Crystal & Space group & Case & Functional & Result & observed \\
\hline
AgAlSe2 & P3m1 & - & HSE06 hybrid DFT & lattice constant a 3.720 Å; lattice constant c 7.144 Å; density 5.678 g/cm³; mean distance to the nearest neighbour 2.548 Å; shortest distance from Se to its first shell of neighbours 2.515 Å; longest distance from Se to its first shell of neighbours 2.802 Å & AgAlSe2 (chalcopyrite, I-42d): density = 5.07 g/cm³ (X-ray) \\
2H-TaS2 & P63/mmc & -1.5% biaxial strain in the (0001) plane & r2SCAN+D3(BJ) & lattice constant a 3.270 Å; lattice constant c 12.15 Å; density 7.236 g/cm³; mean distance to the nearest neighbour 2.453 Å; shortest distance from Ta to its first shell of neighbours 2.453 Å; longest distance from Ta to its first shell of neighbours 2.453 Å & unstrained TaS2 (2H(a), P63/mmc): a = 3.315, c = 12.1 Å; unstrained TaS2 (hexagonal, P63/mmc): density = 6.86 g/cm³ \\
In4Al3P6Sb & Cm & - & r2SCAN meta-GGA & lattice constant a 13.56 Å; lattice constant b 4.114 Å; lattice constant c 12.35 Å; density 4.109 g/cm³; mean distance to the nearest neighbour 2.443 Å; β of the conventional cell 95.92 ° & - \\
chalcopyrite ZnSiAs2 & - & - & r2SCAN meta-GGA & lattice constant a 5.606 Å; lattice constant c 10.93 Å; density 4.706 g/cm³; mean distance to the nearest neighbour 2.387 Å; shortest distance from Si to its first shell of neighbours 2.366 Å; longest distance from Si to its first shell of neighbours 2.366 Å & a = 5.61, c = 10.88 Å, density = 4.7 g/cm³ (chalcopyrite) \\
sodium aluminum iodide Na2AlI3 & No. 71 & - & r2SCAN meta-GGA & lattice constant a 4.616 Å; lattice constant b 6.534 Å; lattice constant c 13.93 Å; density 3.586 g/cm³; mean distance to the nearest neighbour 3.240 Å; mean distance from Al to its 6 nearest neighbours 3.311 Å & - \\
Cd4SSe2Te & P-4m2 & at 4 GPa & HSE06 hybrid DFT & lattice constant a 4.295 Å; lattice constant c 11.95 Å; density 5.780 g/cm³; mean distance to the nearest neighbour 2.590 Å; shortest distance from Se to its first shell of neighbours 2.604 Å; longest distance from Se to its first shell of neighbours 2.607 Å & - \\
Heusler Co2MnGa & No. 225 & (111) plane strained biaxially by -1% & r2SCAN meta-GGA & lattice constant a 5.648 Å; density 8.944 g/cm³; mean distance to the nearest neighbour 2.437 Å; shortest distance from Ga to its first shell of neighbours 2.438 Å; longest distance from Ga to its first shell of neighbours 2.469 Å; strain normal to the (111) plane 0.460 % & unstrained Co2MnGa (Fm-3m): a = 5.764 Å (X-ray diffraction) \\
BaSrTe2 & P4/mmm & at 1 GPa & r2SCAN meta-GGA & lattice constant a 4.834 Å; lattice constant c 6.835 Å; density 4.993 g/cm³; mean distance to the nearest neighbour 3.417 Å; shortest distance from Sr to its first shell of neighbours 3.417 Å; longest distance from Sr to its first shell of neighbours 3.418 Å & - \\